Computed values

NiPtTi2Si2 in Pmn21 by r2SCAN+rVV10 => calculated band gap 0.00 eV
zinc telluride in F-43m, (110) facet, film 6.6 angstroms in thickness by PBE => calculated band gap 1.70 eV [experiment: bulk ZnTe (F-43m): band gap 2.26 eV]
CaPd2As2, (100) film, about 9 Å thick (on the ordered crystal's own axes), with Si for the outermost As by PBE => calculated band gap 0.00 eV
Cd2AsPSe6 in R3 by LDA => calculated band gap 0.69 eV
ordered CdSe0.5Te0.5 in P3m1, (11-20) facet, film 8.9 angstroms in thickness by PBE0@PBE => calculated band gap 2.93 eV
monoclinic KO3Cl, (010) facet, film 11.2 angstroms in thickness by r2SCAN+D3(BJ) => calculated band gap 5.76 eV [experiment: bulk KO3Cl (P21/m): band gap 8.0 eV (reflection and photoemission yield spectra)]
MgSn2Br6 in P-31m, (10-10) surface, 12.2 Å film by vdW-DF-C09 => calculated band gap 2.05 eV
Ga2ZnNi in P-3m1, (10-10) facet, film 13.3 angstroms in thickness by PBEsol => calculated band gap 0.00 eV
CdZnS2 in R3m by HSE06@PBE => calculated band gap 2.23 eV
MoSi2-type CuHf2 in I4/mmm, (001) facet, film 11.2 angstroms in thickness by WC => calculated band gap 0.00 eV
zinc-blende cadmium selenide by HSE06 => calculated band gap 1.42 eV [experiment: band gap 1.7 eV (zincblende, 300 K)]
alpha-germanium monosulfide, isolated sheet, 4-layer by LDA => calculated band gap 1.22 eV [experiment: GeS (Pnma): band gap 1.6 eV (nanostructure, 60 layers, absorption edge)]
TiS3, sheet by rev-vdW-DF2 => calculated band gap 0.31 eV
ordered Sn0.125Ge0.125Si0.75 in Amm2 by PBEsol => calculated band gap 0.00 eV
Hg2GeO4 in Fddd, isolated sheet, 2-layer by optB88-vdW => calculated band gap 2.44 eV
AgLiCl2 in R3m, (11-20) facet, film 6.0 angstroms in thickness by HSE06 => calculated band gap 4.36 eV
VTl3SeS3 in R3m by r2SCAN0 => calculated band gap 3.13 eV
Mg3SSeTe in P3m1 by HSE06@PBE => calculated band gap 2.21 eV
MgSr7 in P-6m2 by LDA => calculated band gap 0.00 eV
Hg2P3Cl in C2/c, (001) surface, 11.2 Å film by PBE0@PBE => calculated band gap 1.12 eV
lautite (CuAsS) in Pnma, (100) facet, film 17.1 angstroms in thickness by r2SCAN => calculated band gap 0.20 eV
1T-tin diselenide, isolated sheet, 2-layer by r2SCAN+D3(BJ) => calculated band gap 1.02 eV [experiment: bulk SnSe2 (P-3m1): band gap 1.0 eV]
lithium fluoride in Fm-3m by GW (G0W0 from PBE) => calculated band gap 13.23 eV [experiment: band gap 13.7 eV (rock salt, mostly low-temperature values)]
MnCdSeTe in R3m, (11-20) facet, film 4.4 angstroms in thickness by PBEsol (remark: not the ground state) => calculated band gap 0.55 eV